CsAs4O6F (space group P1) by rev-vdW-DF2 → volume 18.9 Å^3/atom
Rb2KCoF6 (space group P-1) by r2SCAN+U → theoretical bandgap energy 2.31 eV
LiMgMnH6 (space group I-4m2) by r2SCAN → max. atomic moment 1.46 Bohr magnetons, saturation magnetization 0.00 T, energy of the lowest non-ferromagnetic order relative to the ferromagnetic state -10 meV per magnetic atom
NaLaCo2O6 (space group I222) by r2SCAN → volume 10.6 Å^3/atom
KSbO3-type Bi3Cr3O11 by r2SCAN+U (remark: the magnetic order is undecided) → max. atomic moment 1.80 Bohr magnetons, saturation magnetization 0.30 T, unsigned degree of spin polarisation at EF 100 %
LuP3O9 (space group Cc) by r2SCAN → magnetic moment per atom 0.00 Bohr magnetons per atom
TmPd2Si (space group Pnma) by r2SCAN (remark: 4f moments left out) → magnetic moment per atom 0.00 Bohr magnetons per atom
dolerophanite (Cu2O(SO4)) by r2SCAN → volumetric mass density 4.17 g/cm^3, energy relative to competing phases 17 meV per atom, atomisation energy per atom 4.21 eV per atom; vs observed: density = 4.17 g/cm³ (dolerophanite, specific gravity)
grimaldiite (CrO2H) (space group R-3m) by r2SCAN → magnetic moment per atom 0.00 Bohr magnetons per atom
Li2MgTi3O8 (space group R3m) by HSE06 → theoretical bandgap energy 4.09 eV
Ac2NiFeO6 (space group Fm-3m) by r2SCAN → formation energy from the elements -2.64 eV per atom
LuYH3 (space group Fd-3m) by r2SCAN → formation energy from the elements -0.67 eV per atom
Sr2ZnSi3 (space group Fmmm) by r2SCAN → theoretical bandgap energy 0.00 eV
CsIO4 (space group P4/nbm) by r2SCAN → volume 22.4 Å^3/atom; vs observed: CsIO4 (Pnma): volume = 21.20 Å³/atom (diffraction)
LiTaNbO5(OH) (space group P1) by r2SCAN+rVV10 → formation energy from the elements -2.66 eV per atom
SrBi3 (space group Pm-3m) by r2SCAN+rVV10 → formation energy from the elements -0.51 eV per atom
CaAg3Si2 (space group P6/mmm) by r2SCAN → volumetric mass density 6.04 g/cm^3, energy relative to competing phases 253 meV per atom, atomisation energy per atom 3.34 eV per atom, electronic DOS g(EF) 0.44 per eV per atom
Pd5ZnSe (space group P4/mmm) by r2SCAN → magnetic moment per atom 0.00 Bohr magnetons per atom
antifluorite Rb2O by PBE → theoretical min. direct gap 1.90 eV
K4Sr2SnAs4 (space group P63cm) by HSE06 → theoretical bandgap energy 1.18 eV
Na2BaSe2 (space group Cmc21) by r2SCAN+rVV10 → magnetic moment per atom 0.00 Bohr magnetons per atom
Mo18O49 (space group P2/m) by r2SCAN+U (remark: the magnetic order is undecided) → magnetic moment per atom 0.06 Bohr magnetons per atom
MAB phase Mn2AlB2 (space group Cmmm) by r2SCAN → bulk modulus K 137 GPa
Ba4P2O (space group Cmce) by r2SCAN → volume 31.9 Å^3/atom
CsMg4Sb3 (space group P4/mmm) by PBE → volume 32.9 Å^3/atom
TlPdF3 (space group Pm-3m) by HSE06 → theoretical min. direct gap 3.57 eV, volumetric mass density 7.49 g/cm^3; vs observed: density = 7.67 g/cm³ (perovskite, X-ray)
Cs2LiCl3 (space group Cmcm) by HSE06 → theoretical bandgap energy 6.63 eV
Na4Ag3F8 (space group Cmmm) by r2SCAN (remark: the magnetic order is undecided) → magnetic moment per atom 0.07 Bohr magnetons per atom
Th(SO4)(SeO4) (space group I-4m2) by r2SCAN → bulk modulus K 92 GPa
TlScSe2 (space group P63/mmc) by HSE06 → theoretical bandgap energy 1.11 eV
Rb2AuBr4 (space group P2/m) by r2SCAN+rVV10 → theoretical bandgap energy 0.18 eV
TlSbP2S6 (space group P21) by HSEsol → theoretical min. direct gap 2.70 eV, theoretical band gap including spin-orbit coupling 2.56 eV, volumetric mass density 3.99 g/cm^3, energy relative to competing phases -12 meV per atom; vs observed: band gap = 2.34 eV (powder, diffuse reflectance)